Crystal	Space group	Case	measured	Theory	Remark	Result
cubic sodium scandium osmium hydride (NaScOsH₆)	F-43m, #216	-	-	PET-MAD-S 1.6 (machine-learned potential)	-	longitudinal speed of sound in a polycrystal 5.036 km/s; transverse speed of sound in a polycrystal 2.886 km/s; elastic Debye temperature 464.5 K
tetragonal intermetallic SrPdAl₃	I4mm, #107	-	-	PET-OMat-S (machine-learned potential)	-	formation energy -0.54 eV per atom
trigonal zirconium titanium carbide (ZrTiC₂)	P-3m1, #164	on the lattice of ZrTiN2	-	DFT (LDA)	-	density of states within about 0.2 eV of the Fermi level 0.168 states/eV per atom
cubic intermetallic Ta₃Au	Pm-3n, #223	on the lattice of Hf3Au	-	rSCAN	-	density of states within about 0.2 eV of the Fermi level 1.375 states/eV per atom
Hf3Zn2In	P4/mmm	-	-	WC	doubtful: it includes the strain energy of another functional's geometry	formation energy -0.20 eV per atom
monoclinic Cd₄SeTe₃	Pm, #6	-	-	TPSSh	-	computed band gap 1.25 eV
β-gallium(III) selenide	Cc, #9	+3% biaxial strain in the (010) plane	-	DFT (LDA)	-	energy relative to the unstrained cell 11.28 meV/atom; mean in-plane stress, positive in tension 2.521 GPa
monoclinic TiSnSe₂Te₂	C2/m, #12	on the lattice of HfSnSe2Te2	-	PET-MAD-S 1.6 (machine-learned potential)	doubtful: it relaxed to a cell whose proportions differ from the given one's by over 8%; without LO-TO splitting	highest zone-center phonon 242 cm⁻¹
rock-salt magnesium selenide	-	+3.6% uniaxial strain along [001]	unstrained MgSe (rock salt, Fm-3m): refractive index = 2.44 (at 589 nm); unstrained MgSe (rock-salt, Fm-3m): electronic permittivity = 5.95	DFT (r2SCAN)	-	lowest optical phonon at the zone centre (negative if imaginary) 102.3 cm⁻¹; mean electronic relative permittivity 5.755; long-wavelength refractive index (mean over directions) 2.399; birefringence (extraordinary less ordinary index) 0.024
hexagonal iron indium silicide (FeIn₂Si)	P6₃/mmc, #194	-	-	DFT (LDA)	-	magnetic moment 0.23 μB per atom
orthorhombic YNi₂GeAs	Fmm2, #42	-	-	DFT (LDA)	-	computed band gap 0.00 eV
orthorhombic calcium manganese silver germanide (Ca₂Mn₃AgGe₄)	C222, #21	-	-	DFT (LDA)	doubtful: it includes the strain energy of another functional's geometry	energy of mixing from CaAg2Ge2 and CaMn2Ge2 in the I4/mmm structure 10.54 meV/atom
Ruddlesden-Popper Sr3Fe2O6	I4/mmm	+3% shear strain between [001] and [110]	-	WC	not the ground state	density of states within about 0.4 eV of the Fermi level 0.372 states/eV per atom; spin polarisation near the Fermi level -70.04 %; largest spin moment on one atom 3.539 μB
tetragonal Ge₂C	I-4m2, #119	-	-	DFT (LDA)	-	density of states within about 0.2 eV of the Fermi level 0.053 states/eV per atom
orthorhombic Sc₂Al₂AsS₃	Imm2, #44	-	-	r2SCAN+rVV10	-	density of states within about 0.4 eV of the Fermi level 0.502 states/eV per atom; energy of mixing from Sc4AsS3 and Al4AsS3 in the I4/mmm structure 98.55 meV/atom
monoclinic magnesium zinc mercury oxide (Mg₄ZnHgO₆)	C2/m, #12	-	-	MACE-MPA-0 (machine-learned potential)	-	elastic Debye temperature 486.6 K
hexagonal tungsten hafnium selenide (WHf₃Se₈)	P-6m2, #187	on the lattice of WHf3S8	-	hybrid DFT (HSE06)	-	computed band gap 0.00 eV
tetragonal calcium nickel tin oxide (CaNi₂Sn₂O₇)	I4/mmm, #139	-	-	SevenNet-0 (machine-learned potential)	not the ground state	shear modulus (Hill average) 49.76 GPa; Young's modulus (Hill average) 134.6 GPa; elastic constant C11 252.5 GPa; elastic constant C12 130.3 GPa; elastic constant C13 93.86 GPa; elastic constant C33 229.8 GPa
tetragonal AgLiHgSiSe₄	I-4, #82	-	-	Hartree-Fock+SOC	-	lowest optical phonon at the zone centre (negative if imaginary) 38.52 cm⁻¹
InSe2	C2/m	-	-	r2SCAN+D3(BJ)	-	volume 26.1 Å³ per atom
rhombohedral Li₃MoO₃F₃	R3, #146	+2% biaxial strain in the (0001) plane, other dimensions held	-	r2SCAN+SOC	-	energy relative to the unstrained cell 3.975 meV/atom; mean in-plane stress, positive in tension 2.977 GPa
ε-Fe2N-type divanadium carbide	-	-	-	DFT (PBEsol)	-	density of states within about 0.2 eV of the Fermi level 0.533 states/eV per atom; shear modulus (Hill average) 138.6 GPa; Young's modulus (Hill average) 354.1 GPa; elastic constant C11 450.9 GPa; elastic constant C12 189.3 GPa; elastic constant C13 162.3 GPa
In2Ga2S3Se	R3m	-	-	r2SCAN+D3(BJ)	-	hole mass (harmonic mean over directions) 0.417 m_e
InSe	C2/m	-1.5% uniaxial strain along [001]	unstrained InSe (gamma (layered), R3m): highest zone-centre phonon = 227 cm⁻¹ (Raman)	vdW-DF2	without LO-TO splitting	highest zone-center phonon 189 cm⁻¹
tetragonal MgLa₂SiO₆	I4/m, #87	+1.2% biaxial strain in the (001) plane	-	hybrid DFT (HSE06)	-	volume 11.1 Å³ per atom
half-Heusler LuPtBi	-	-	-	hybrid DFT (HSE06)	-	computed band gap 0.00 eV
tetragonal intermetallic LaTi₂Zn	P4mm, #99	-	-	DFT (PBEsol)	-	bulk modulus 76 GPa
KRbIn2As2O	Cm	+1.5% shear strain between [010] and [100]	-	DFT (r2SCAN)	-	lowest optical phonon at the zone centre (negative if imaginary) 66.24 cm⁻¹
monoclinic TlHfS₂Cl	P2₁/m, #11	-	-	hybrid DFT (HSE06)	-	computed smallest direct gap 2.224 eV
tetragonal hafnium silicate	I4₁/amd, #141	+2% biaxial strain in the (110) plane	unstrained HfSiO4 (I41/amd): highest zone-centre phonon = 1022 cm⁻¹ (powder, Raman spectroscopy)	vdW-DF-cx	without LO-TO splitting	highest zone-center phonon 983 cm⁻¹
Ru3AgCu2	P4/mmm	-	-	PET-OMAD-S (machine-learned potential)	-	formation energy 0.50 eV per atom
hexagonal titanium selenide (Ti₂Se)	P6₃/mmc, #194	-	Ti2Se (Pnnm): volume = 16.46 Å³/atom (diffraction)	hybrid DFT (HSE06)	-	volume 17.2 Å³ per atom